Calculated properties

AgFe2OF5 in Imm2
functional: HSE06 hybrid DFT
atomic volume: 13.1 Å³/atom

NdScSb in I4/mmm
functional: DFT (PBE)
atomic volume: 27.6 Å³/atom

Fe5 Li3 O8 in No. 12
functional: r2SCAN+U
atomic volume: 9.5 Å³/atom

CaSiB2O6 in I-42d
functional: DFT (PBE)
atomic volume: 11.1 Å³/atom

BeSiO3 in R-3
functional: r2SCAN meta-GGA
atomic volume: 8.0 Å³/atom

Be9 Ni11 in No. 12
functional: r2SCAN meta-GGA
atomic volume: 8.9 Å³/atom

Cr1 O7 V1 Y1 in No. 1
functional: r2SCAN+U
atomic volume: 16.5 Å³/atom

Li2Y2MoO5 in C2/c
functional: r2SCAN+U
atomic volume: 13.0 Å³/atom

Os1 Sb1 Te1 in No. 14
functional: DFT (PBE)
atomic volume: 22.9 Å³/atom

As6 Cd4 Pd7 in No. 229
functional: r2SCAN meta-GGA
atomic volume: 17.5 Å³/atom

Ca1 Fe4 O8 Zn1 in No. 160
functional: r2SCAN meta-GGA
atomic volume: 11.2 Å³/atom

Ga1 Hg1 In1 Te4 in No. 82
functional: r2SCAN+rVV10
atomic volume: 33.2 Å³/atom

N1 Pt3 V5 in No. 193
functional: r2SCAN meta-GGA
atomic volume: 13.3 Å³/atom

tetragonal Sr₂MgTeO₆
functional: r2SCAN meta-GGA
atomic volume: 12.4 Å³/atom

Ge1 H4 Hf2 in No. 140
functional: DFT (PBE)
atomic volume: 9.4 Å³/atom

Mg1 O2 in No. 191
functional: DFT (PBE)
atomic volume: 10.0 Å³/atom

CoMo4O6(OH)2 in C2
functional: r2SCAN+U
atomic volume: 11.4 Å³/atom

diopside (CaMgSi₂O₆)
functional: DFT (PBE)
atomic volume: 11.4 Å³/atom
experimental value: volume = 10.96 Å³/atom (297 K, diffraction)

Au1 Na1 Se1 in No. 70
functional: r2SCAN+rVV10
atomic volume: 25.0 Å³/atom

Ni2 Te3 Zr1 in No. 11
functional: r2SCAN+rVV10
atomic volume: 23.9 Å³/atom

HgCdS2 in I-42d
functional: r2SCAN+rVV10
atomic volume: 25.3 Å³/atom

Cs12Cr5O16F7 in R3
functional: r2SCAN+U
atomic volume: 23.6 Å³/atom

Pb1 S2 Ta1 in No. 194
functional: r2SCAN+rVV10
atomic volume: 21.6 Å³/atom

Pd1 Se5 Si2 in No. 8
functional: r2SCAN+rVV10
atomic volume: 25.3 Å³/atom

C₂H₃O₂Br in No. 4
functional: r2SCAN+D4
atomic volume: 13.9 Å³/atom

I1 N1 Ti1 in No. 156
functional: r2SCAN+rVV10
atomic volume: 19.3 Å³/atom
experimental value: I1 N1 Ti1 (Pmmn): volume = 20.68 Å³/atom (diffraction)

Zr6Ag5 in I4/mmm
functional: r2SCAN meta-GGA
atomic volume: 20.6 Å³/atom

Ac1 Br2 H1 in No. 194
functional: rev-vdW-DF2
atomic volume: 27.6 Å³/atom

Pr1 Pt1 in No. 62
functional: DFT (PBE)
atomic volume: 25.0 Å³/atom

Mn6RuGe in Fm-3m
functional: r2SCAN meta-GGA
atomic volume: 14.0 Å³/atom

As2 K4 Sr1 in No. 166
functional: r2SCAN+rVV10
atomic volume: 43.3 Å³/atom

Ca2In in Pnma
functional: DFT (PBE)
atomic volume: 32.4 Å³/atom
experimental value: volume = 32.53 Å³/atom (diffraction)